Computed values

| Crystal | Space group | experimental value | Functional | Remark | Calculated band gap [eV] |
|---|---|---|---|---|---|
| Rh4Ru3La7NaSi5 | Imm2 | - | r²SCAN | - | 0.00 |
| MoAs2Te2 | P3m1 | - | DD-r2SCANH with spin-orbit coupling | - | 0.91 |
| AuPd2Ge | Pnma | - | r²SCAN | - | 0.00 |
| GaGeSe | R-3m | - | HSE | - | 1.03 |
| AlSm3O6 | Cmc21 | - | HSE | 4f levels left out | 5.86 |
| Be2La2O5 | C2/c | - | HSE | - | 5.69 |
| CsScTe2 | R-3m | - | HSE | - | 1.61 |
| Mo4HgCa3O16 | P-4 | - | r2SCAN+rVV10 | - | 2.50 |
| GaNaGe2Se6 | Cc | - | r2SCAN+rVV10 | - | 1.76 |
| CsAsSe2 | P21/c | - | HSE | - | 2.35 |
| PdSiB2O6 | I-42d | - | r2SCAN+rVV10 | - | 1.97 |
| OsTeSe | P213 | - | r2SCAN+rVV10 | - | 0.14 |
| LaRbSi2Te2O12 | P-3 | - | HSE | - | 5.45 |
| SnSrS2 | P21/m | - | HSE06+D3 | - | 1.84 |
| Hf7CaO15 | P1 | - | HSE | - | 5.84 |
| wolframite-type MoNiO4 | P2/c | band gap 1.7 eV (polycrystal, 295 K, optical reflectance edge) | r²SCAN | - | 1.77 |